Computed values

formula	space group	system	theory	remark	volume [Å³/atom]	observed
Ba2N	R-3m	-	DFT-LDA	-	30.9	volume 35.03 Å³/atom (293 K, diffraction)
LiMg2	P63/mmc	-	MEAM (force field)	-	21.7	-
SiSn	R3m	-	MACE-MPA-0 (machine-learned potential)	-	27.5	-
SiC	P3m1	-	DFT-LDA	-	10.2	SiC (R3m): volume 10.33 Å³/atom (diffraction)
BaO2	Pnma	at 4.5 GPa	PET-MAD-S 1.6 (machine-learned potential)	-	15.6	BaO2 (I4/mmm) at ambient pressure: volume 16.33 Å³/atom (diffraction)
Pb2SnNbO6	P4/mmm	-	SevenNet-l3i5 (machine-learned potential)	-	14.0	-
SnPt2Te6	P-3m1	-	optB88-vdW	-	28.8	-
SrCaSn2O6	Fm-3m	at 2.5 GPa	PET-OMAD-S (machine-learned potential)	-	13.0	-
TiPdAlAs	Pmn21	+0.8% uniaxial strain along [010]	PET-MAD-S 1.6 (machine-learned potential)	-	17.1	-
Cu3Au-type TiPt3	-	+0.5% biaxial strain in the (110) plane	GGA-PBEsol	-	14.9	unstrained TiPt3 (Pm-3m): volume 14.80 Å³/atom (diffraction)
NiAl	R-3m	-	EAM (force field)	doubtful: it relaxed to a cell whose proportions differ from the given one's by over 8%	13.8	NiAl (Pm-3m): volume 11.96 Å³/atom (diffraction)
YI3	P-31m	-	rev-vdW-DF2	-	42.3	YI3 (R-3): volume 42.23 Å³/atom (293 K, diffraction)